Simulation summary

| Formula | Space group | System | Method | Remark | Computed E_g [eV] | experimental value |
|---|---|---|---|---|---|---|
| 2H β-GaSe | - | -1% [0001] uniaxial strain | LDA | - | 0.7 | unstrained GaSe (P63/mmc): band gap = 2.0 eV |
| Ag₄AuEr | F4̄3m | - | HSE06 | not the ground state | 0.0 | - |
| SeTe₂ | P6₃mc | P63mc before relaxation | B3LYP | - | 1.3 | - |
| S₂Se₆Sn₃Ta | P2/m | - | LDA | - | 0.0 | - |
| VSe | Cmcm | - | r²SCAN | - | 1.1 | - |
| OsPd₄Sc₅ | P4/mmm | - | PBEsol+DMFT | - | 0.0 | - |
| C₈Cr₃Hf₂Ta₃ | P2/m | +4.5% [001] uniaxial strain, lateral dimensions fixed | PBEsol | - | 0.0 | - |
| AgBaGaMg | R3m | - | LDA | - | 0.0 | - |
| Au₂B₂Sr | Fddd | - | r²SCAN | - | 0.0 | - |
| RhRuZr₄ | P4/mmm | - | r²SCAN | - | 0.0 | - |
| InS₃Si | P3̄1m | +2% [11̄00] uniaxial strain | r2SCAN+D3(BJ) | - | 1.6 | - |
| GeSiTi | Amm2 | - | HISS | - | 0.0 | - |
| Y6P2SbAs3 | Cm | - | BEEF-vdW | - | 0.0 | - |
| NiOSr₃ | Pm3̄m | - | HSE06 | - | 0.0 | - |
| CuPt₁₂Ti₃ | P4/mmm | - | r2SCAN+rVV10 | - | 0.0 | - |
| CoTi | Pm3̄m | +2% biaxial strain in (110), no Poisson relaxation | LDA (VWN) | - | 0.0 | unstrained CoTi (Pm-3m): band gap = 0 eV (a metal, no gap) |
| AgCu₂Se₄Ti | I4̄2m | - | PBEsol | - | 0.0 | - |
| F₂I₂Ru | Cmmm | - | HSE06 | - | 1.3 | - |
| LuCo3CuC | P6/mmm | on the lattice of LaCo3CuC | PBEsol+DMFT | - | 0.0 | - |
| GeMnN₂ | P6₃/mmc | - | HISS | - | 0.0 | GeMnN2 (Pna21): band gap = 2.5 eV (powder, diffuse reflectance) |
| KNbO₃ | Pm3̄m | at 4 gigapascals | WC | - | 1.6 | - |
| La9Co2NiBi3 | P-3m1 | +1.2% uniaxial strain along [1-100] | r²SCAN | - | 0.0 | - |
| AlC₄Cs₂InO₁₂ | P1̄ | same cell size and shape as Cs₂AlGaC₄O₁₂ | HSE06 | - | 5.9 | - |
| C₆H₂F₄O₂ | P2₁/c | (010)-plane biaxial strain: +1% | r2SCAN+D3(BJ) | - | 3.3 | - |